Task: estimate the DFT-r2SCAN result for LiCo2Se2 (P-3m1).
Answer: formation energy -0.47 eV/atom

Q: What does DFT-PBE give for B2 TiPt (Pm-3m)?
A: The magnetic moment is 0.00 μB/atom.

Task: estimate the PBEsol+DMFT at 600 K with a fixed double counting result for Ir₂CoGe (I4/mmm) (double counting: fixed, kelvin: 600).
Answer: magnetic ions' share of the states at the poorer edge of the gap by DMFT, taken as 0 if there is no gap or a wide band sets it 0.0 % and mean lasting moment of the Co atoms by DMFT 1.1 μB

Q: What does DFT-HSE06 give for beryllium oxide (Cmc2₁)?
A: The magnetic moment is 0.00 μB/atom.

Task: estimate the DFT-r2SCAN result for VMo2N3 (P63mc).
Answer: bulk modulus 365 GPa

Q: What does DFT-PBE give for K₃VO₃S (P2₁/m)?
A: The computed band gap is 3.10 eV.

Task: estimate the vdW-DF3-opt2 result for rhombohedral BiAlO3 (R3c).
Answer: volume 11.1 Å³/atom

Q: What does r2SCAN+rVV10 give for Tl2GeF6 (Fm-3m)?
A: The magnetic moment is 0.00 μB/atom.

Q: What does DFT-r2SCAN give for BaSrHg₂O₄ (R3̄m)?
A: The density is 6.52 g/cm³, the energy above competing phases is 14 meV/atom and the cohesive energy is 3.82 eV/atom.

Q: What does DFT-r2SCAN give for Cs₂PtP₂ (C2/m)?
A: The density is 4.92 g/cm³, the energy above competing phases is 149 meV/atom, the cohesive energy is 3.30 eV/atom and the states at Fermi level is 0.28 per eV per atom.

Task: estimate the HSEsol result for CuGaGeS4 (I-4).
Answer: formation energy -0.60 eV/atom

Q: What does r2SCAN+U give for K₃Fe₂(PO₄)₃ (C2/c)?
A: The magnetic moment is 0.00 μB/atom.

Q: What does HSEsol give for Li₂CaAs₂ (I4/mmm)?
A: The volume is 18.6 Å³/atom.

Q: What does r2SCAN+D4 give for NH₄H₂PCl₂ (C2/m)?
A: The formation energy is -0.52 eV/atom.

Q: What does DFT-HSE06 give for Ba2Si (Pnma)?
A: The computed least direct gap is 0.31 eV.

Task: estimate the DFT-r2SCAN result for Ca₂Be₂ZrN₄ (P1̄).
Answer: formation energy -1.44 eV/atom

Q: What does DFT-PBE give for Rb₂TlCrSe₃ (Ama2)?
A: The volume is 35.9 Å³/atom.

Task: estimate the DFT-r2SCAN result for Ti₆PtAlN₂ (Fm3̄m).
Answer: largest atomic moment 0.16 μB, magnetisation 0.13 T, size of the spin polarisation at Fermi level 48 % and lead of parallel spins over the best other order 0.1 meV per magnetic atom

Task: estimate the DFT-r2SCAN result for barium manganese tungstate (R3̄m).
Answer: density 7.01 g/cm³, energy above competing phases 80 meV/atom and cohesive energy 5.95 eV/atom

Task: estimate the DFT-PBE result for Sr₂Cu₃O₆ (C2/m).
Answer: largest atomic moment 0.15 μB, magnetisation 0.00 T, size of the spin polarisation at Fermi level 0.0 % and lead of parallel spins over the best other order -2.6 meV per magnetic atom

Q: What does DFT-r2SCAN give for LaRe₂Ni₉ (R3̄m) (NM calculation)?
A: The bulk modulus is 202 GPa.

Task: estimate the DFT-r2SCAN result for Os2MnAl (Fm-3m).
Answer: magnetic moment 0.00 μB/atom

Q: What does DFT-r2SCAN give for CaAu₂Ga₂ (P4/nmm)?
A: The shear modulus is 23 GPa and the Young's modulus is 62 GPa.

Q: What does DFT-PBE give for vanadium dioxide(M)?
A: The largest atomic moment is 0.81 μB, the magnetisation is 0.39 T, the size of the spin polarisation at Fermi level is 100 % and the lead of parallel spins over the best other order is 19 meV per magnetic atom.

Q: What does DFT-r2SCAN give for Sr₂LaVO₆ (Cmc2₁)?
A: The density is 4.67 g/cm³, the energy above competing phases is 3 meV/atom and the cohesive energy is 6.17 eV/atom.

Task: estimate the DFT-r2SCAN result for CsLa₂Br₅ (I4/mcm).
Answer: volume 34.6 Å³/atom

Task: estimate the DFT-r2SCAN result for V₂FePt₃ (P2/c).
Answer: magnetic moment 0.00 μB/atom

Q: What does the RPA on formation and cohesion (on PBEsol's orbitals) give for Nb₃Si₂ (P4/mbm)?
A: The formation energy by the RPA is -0.67 eV per atom.

Q: What does r2SCAN+rVV10 give for Pb₂BrCl₃ (Pmc2₁)?
A: The density is 6.06 g/cm³, the energy above competing phases is 21 meV/atom and the cohesive energy is 3.29 eV/atom.

Task: estimate the DFT-HSE06 result for Ag₃NbSe₃S (R3m).
Answer: computed band gap 2.20 eV

Task: estimate the r2SCAN+U result for Na₃VCl₆ (P2₁/c).
Answer: formation energy -1.84 eV/atom

Q: What does DFT-PBE give for cryolite-type Na3YCl6 (P21/c)?
A: The volume is 26.3 Å³/atom.
Measurements on it find a volume of 25.23 Å³/atom (293 K, diffraction).